Calculated properties

Cs2LiRuC6N6 (Fm-3m) by MS1 => density of states within about 0.4 eV of the Fermi level 0.275 states/eV per atom, spin polarisation near the Fermi level -79.14 %, largest spin moment on one atom 0.697 μB
BaSrCu3O5 (Pm) by DFT (LDA) => density of states within about 0.4 eV of the Fermi level 0.314 states/eV per atom
Pd9InSn2 (P4/mmm) by DFT-PBEsol => density of states within about 0.4 eV of the Fermi level 0.628 states/eV per atom
NbW3S7Se (P3m1) by GFN1-xTB (tight binding) (remark: doubtful: it relaxed to a cell whose proportions differ from the given one's by over 8%) => density of states within about 0.4 eV of the Fermi level 0.333 states/eV per atom
Nb5Ge3 (I4/mcm), (100)-plane biaxial strain: +1% by GAM => density of states within about 0.4 eV of the Fermi level 0.464 states/eV per atom
NbNiPt (Pma2), same cell size and shape as NbCuNi by DFT-r2SCAN => density of states within about 0.4 eV of the Fermi level 1.053 states/eV per atom
Sn5Si8C (R3m) by DFT-PBEsol => density of states within about 0.4 eV of the Fermi level 0.196 states/eV per atom
RhAgP2O8 (C2/m), +1% biaxial strain in the (001) plane by MS-PBEl => density of states within about 0.4 eV of the Fermi level 0.433 states/eV per atom, spin polarisation near the Fermi level -16.64 %, largest spin moment on one atom 0.361 μB
YLuZr6Cu4 (I4mm) by r2SCAN-L => density of states within about 0.4 eV of the Fermi level 0.908 states/eV per atom
Ag2CdSnSSe3 (Amm2) by WC => density of states within about 0.4 eV of the Fermi level 0.316 states/eV per atom
CoNi2Al8 (P-1), on the lattice of CoNi2Sn8 by DFT-HSE06 => density of states within about 0.4 eV of the Fermi level 0.380 states/eV per atom
Sr2CuNiO3Se (P4/nmm) by DFT (LDA) => density of states within about 0.4 eV of the Fermi level 0.476 states/eV per atom, spin polarisation near the Fermi level -1.86 %, largest spin moment on one atom 0.695 μB
Sn13C (I-4m2), 2 GPa by DFT-r2SCAN => density of states within about 0.4 eV of the Fermi level 0.174 states/eV per atom
Ni7AuAl4 (Pm) by DFT-PBEsol => density of states within about 0.4 eV of the Fermi level 0.549 states/eV per atom
FeCo2Ni2Pt (Amm2), Amm2 ordering, 71% unlike pairs by OFR2 => density of states within about 0.4 eV of the Fermi level 0.849 states/eV per atom, spin polarisation near the Fermi level -56.52 %, largest spin moment on one atom 2.883 μB
AmS2 (P21/m) by DFT (LDA) (remark: not the ground state) => density of states within about 0.4 eV of the Fermi level 1.531 states/eV per atom, largest spin moment on one atom 5.698 μB
Pb4Zn3Te7 (R3m) by rMS-RPBEl => density of states within about 0.4 eV of the Fermi level 0.186 states/eV per atom
Co3RuAg6Cu6 (Pm), +0.5% [100] uniaxial strain by DFT-PBEsol => density of states within about 0.4 eV of the Fermi level 0.700 states/eV per atom, spin polarisation near the Fermi level -46.09 %, largest spin moment on one atom 1.750 μB, energy relative to the unstrained cell 0.157 meV/atom, uniaxial stress, positive in tension 0.811 GPa
VAu4 (C2/m), (100)-plane biaxial strain: +1% by DFT (LDA) => density of states within about 0.4 eV of the Fermi level 0.799 states/eV per atom, largest spin moment on one atom 2.109 μB; vs measured: unstrained VAu4 (I4/m): ordered moment = 1 μB (for V, pulsed-field magnetization)
BaSrCo4P8 (P4/mmm), ε_biax = +3% in the (001) plane, all other strains zero by DFT-r2SCAN => density of states within about 0.4 eV of the Fermi level 0.553 states/eV per atom, mean in-plane stress, positive in tension 6.983 GPa
HgInGa4S8 (P-42m) by LAK => density of states within about 0.4 eV of the Fermi level 0.180 states/eV per atom
TiNiSi-type MnCoSi, +2% [010] uniaxial strain by DFT-PBEsol => density of states within about 0.4 eV of the Fermi level 0.713 states/eV per atom, spin polarisation near the Fermi level -21.84 %, largest spin moment on one atom 2.768 μB, energy relative to the unstrained cell 2.577 meV/atom, uniaxial stress, positive in tension 3.929 GPa; vs measured: unstrained MnCoSi (Pnma): ordered moment = 2.2 μB (for Mn, roughly, in the non-collinear state)
HfTiTe4 (C2/m) by r2SCAN+D3(BJ) => density of states within about 0.4 eV of the Fermi level 0.389 states/eV per atom, energy relative to the P2/m order -0.875 meV/atom
Fe3Se4 (P63/m) by DFT (LDA) => density of states within about 0.4 eV of the Fermi level 0.984 states/eV per atom, spin polarisation near the Fermi level -30.71 %, largest spin moment on one atom 1.447 μB; vs measured: Fe3Se4 (monoclinic Cr3S4 type, C2/m): ordered moment = 2.89 μB (powder, for Fe, 4.2 K, neutron diffraction)